Simulation summary

## AgAlGeSe4 (#82)
G0W0 with the Wannier-Mott model (from r²SCAN) results
remark: estimated for the indirect exciton, with the direct one at 2.74 eV, and with the binding by the Wannier-Mott model
theoretical optical gap E_opt from G_0W_0 plus the Bethe-Salpeter equation: 2.58 eV
lab value: AgAlGeSe4 (phase not stated): band gap 2.02 eV

## AlSiCN (#156)
G0W0 with the Wannier-Mott model (from r²SCAN) results
remark: estimated for the indirect exciton, with the direct one at 5.72 eV, and with the binding by the Wannier-Mott model
theoretical optical gap E_opt from G_0W_0 plus the Bethe-Salpeter equation: 4.81 eV

## BaIn4Se7 (#31)
G0W0 with the Wannier-Mott model (from r²SCAN) results
remark: with the binding by the Wannier-Mott model
theoretical optical gap E_opt from G_0W_0 plus the Bethe-Salpeter equation: 2.54 eV
lowest zero-momentum exciton energy E_X (G0W0/BSE): 2.54 eV

## Ba2ZnSi2O7 (#113)
G0W0 with the Bethe-Salpeter equation (from r²SCAN) results
remark: estimated for the indirect exciton, with the direct one at 6.35 eV
theoretical optical gap E_opt from G_0W_0 plus the Bethe-Salpeter equation: 5.98 eV

## Sr2AlO3F (#129)
G0W0 with the Bethe-Salpeter equation (from r²SCAN) results
remark: estimated for the indirect exciton, with the direct one at 6.54 eV
theoretical optical gap E_opt from G_0W_0 plus the Bethe-Salpeter equation: 5.63 eV

## scheelite-type CaMoO4
G0W0 with the Bethe-Salpeter equation (from r²SCAN) results
theoretical optical gap E_opt from G_0W_0 plus the Bethe-Salpeter equation: 4.34 eV
lowest zero-momentum exciton energy E_X (G0W0/BSE): 4.34 eV
theoretical electron–hole binding energy counted in the optical gap E_opt: 1.37 eV
lab value: band gap 4.5 eV (tetragonal scheelite, single crystal, optical absorption)

## brownmillerite-type Sr2In2O5
G0W0 with the Bethe-Salpeter equation (from r²SCAN) results
theoretical optical gap E_opt from G_0W_0 plus the Bethe-Salpeter equation: 2.68 eV
lowest zero-momentum exciton energy E_X (G0W0/BSE): 2.68 eV
theoretical electron–hole binding energy counted in the optical gap E_opt: 0.23 eV

## MgBeSe2 (#122)
G0W0 with the Wannier-Mott model (from r²SCAN) results
remark: with the binding by the Wannier-Mott model
theoretical optical gap E_opt from G_0W_0 plus the Bethe-Salpeter equation: 4.42 eV
lowest zero-momentum exciton energy E_X (G0W0/BSE): 4.42 eV